At the HLE17 level, Ag3PO4 (P-43n) (on the r2SCAN structure) shows a theoretical lowest direct bandgap of 1.60 eV.
According to r2SCAN+D3, 1T-SnSe2 has a theoretical lowest direct bandgap of 1.47 eV. As measured, it has a smallest direct gap of 1.97 eV (CdI2 type, single crystal, 77 K, allowed direct transitions, optical absorption edge).
At the G0W0@HSE06 level, YCd4O(BO3)3 (Cm) (on the r2SCAN structure) shows a theoretical lowest direct bandgap of 5.00 eV.
At the an optimally tuned hybrid level, Er2CdS4 (Fd-3m) (on the r2SCAN structure) (remark: 4f levels left out) shows a theoretical lowest direct bandgap of 2.74 eV. Measurements on it find an optical gap of 1.8 eV (spinel, approximate, optical absorption).
According to r2SCANh, GdK3F6 (P21/c) has a theoretical lowest direct bandgap of 7.77 eV.
According to DFT-r2SCAN, kesterite ZnCu2GeS4 has a theoretical lowest direct bandgap of 0.95 eV. In experiments on it, the band gap is 2.11 eV (10 K, optical transmission).
At the DD-r2SCANH with spin-orbit coupling level, monoclinic GaTe (C2/m) (geometry: r2SCAN-rVV10) shows a theoretical lowest direct bandgap of 1.82 eV. In experiments on it, the band gap is 1.66 eV (layered, 300 K).
At the r2SCAN0 level, cubic perovskite TaKO3 (based on the r2SCAN crystal structure) shows a theoretical lowest direct bandgap of 5.29 eV. In the lab, it shows a smallest direct gap of 4.35 eV (single crystal, spectroscopic ellipsometry).
According to G0W0@HSE06, CdTe (geometry: r2SCAN-rVV10) has a theoretical lowest direct bandgap of 1.97 eV. Experimentally, CdTe (F-43m) has a band gap of 1.5 eV (sphalerite, at Γ).
At the rev-vdW-DF2 level, neighborite (MgNaF3) shows a theoretical lowest direct bandgap of 6.91 eV.
According to r2SCAN0, Ag5IO6 (R-3c) (based on the r2SCAN crystal structure) has a theoretical lowest direct bandgap of 2.17 eV. In the lab, it shows a band gap of 1.4 eV (optical).
According to DFT-PBEsol, BiBa6B3S12 (P21/c) has a theoretical lowest direct bandgap of 2.38 eV.
At the G0W0@HSE06 level, Li2O (Fm-3m) (based on the r2SCAN crystal structure) shows a theoretical lowest direct bandgap of 9.17 eV.
At the vdW-DF-cx level, calcite-type GaBO3 shows a theoretical lowest direct bandgap of 4.15 eV.
At the DFT-r2SCAN level, γ-WAg2O4 (Fd-3m) shows a theoretical lowest direct bandgap of 2.11 eV. In the lab, it shows a band gap of 3.21 eV (powder, diffuse reflectance).
At the an optimally tuned hybrid with spin-orbit coupling level, half-Heusler ZnLiP (based on the r2SCAN crystal structure) shows a theoretical lowest direct bandgap of 2.64 eV.